First-principles data

Task: estimate the r2SCANh result for Sn<sub>4</sub>SO<sub>7</sub> in R3 (+3% shear strain between [0001] and [1-100]).
Answer: calculated E<sub>gap</sub> 1.5 eV

Q: What does OFR2 give for MnFe2Sn in P4/mmm?
A: The calculated E<sub>gap</sub> is 0.0 eV.

Task: estimate the HSE06 result for RbZnAuTe<sub>2</sub> in Cmme (-1.2% biaxial strain in the (010) plane).
Answer: calculated E<sub>gap</sub> 2.2 eV

Q: What does HSE06 give for ordered Mg<sub>0.5</sub>Hg<sub>0.25</sub>Cd<sub>0.25</sub>Se in P31m?
A: The calculated E<sub>gap</sub> is 1.7 eV.

Q: What does HSE06 give for GaSc<sub>2</sub>N<sub>3</sub> in Imm2?
A: The calculated E<sub>gap</sub> is 3.9 eV.

Task: estimate the WC result for NbCu<sub>2</sub>CoAl<sub>2</sub> in Pmma.
Answer: calculated E<sub>gap</sub> 0.0 eV

Q: What does WC give for BaPtGe in P213?
A: The calculated E<sub>gap</sub> is 0.0 eV.

Q: What does B3LYP give for SnPbCd<sub>2</sub>Br<sub>4</sub>I<sub>4</sub> in P-1 (+2.25% biaxial strain in the (100) plane, other dimensions held)?
A: The calculated E<sub>gap</sub> is 3.3 eV.

Q: What does HSE06+D3(BJ) give for C10H4Cl5NO2S in P-1 (-1% uniaxial strain along [001])?
A: The calculated E<sub>gap</sub> is 3.3 eV.

Task: estimate the HSE06+D3(BJ) result for a sheet of SnGeBi4Se8 (+1% biaxial strain in its plane) (remark: doubtful: the run may have ended in a false, metastable or unconverged electronic or spin state).
Answer: calculated E<sub>gap</sub> 0.3 eV

Task: estimate the LAK result for NbF<sub>5</sub> in P4/n (at 6 GPa).
Answer: calculated E<sub>gap</sub> 5.6 eV

Q: What does M06-SX give for Hf<sub>3</sub>PtSe<sub>8</sub> in P1 (-3% biaxial strain in the (001) plane)?
A: The calculated E<sub>gap</sub> is 1.0 eV.

Q: What does HSE06 give for ordered Cd<sub>0.2</sub>Zn<sub>0.8</sub>Se in I4/mmm (on the lattice of PbZn4Se5)?
A: The calculated E<sub>gap</sub> is 0.0 eV.
In experiments on Cd0.2Zn0.8Se (alloy, zincblende, F-43m), the band gap is 2.37 eV (film, 300 K, spectroscopic ellipsometry).

Task: estimate the GGA-PBEsol result for Ni<sub>2</sub>AgCu<sub>3</sub> in P4/mmm.
Answer: calculated E<sub>gap</sub> 0.0 eV

Q: What does HSEsol give for Cs<sub>2</sub>NiF<sub>4</sub> in I4/mmm?
A: The calculated E<sub>gap</sub> is 5.9 eV.

Task: estimate the PBEsol+DMFT result for MnCo<sub>2</sub>Ga<sub>3</sub> in P4/mmm (at 4 GPa).
Answer: calculated E<sub>gap</sub> 0.0 eV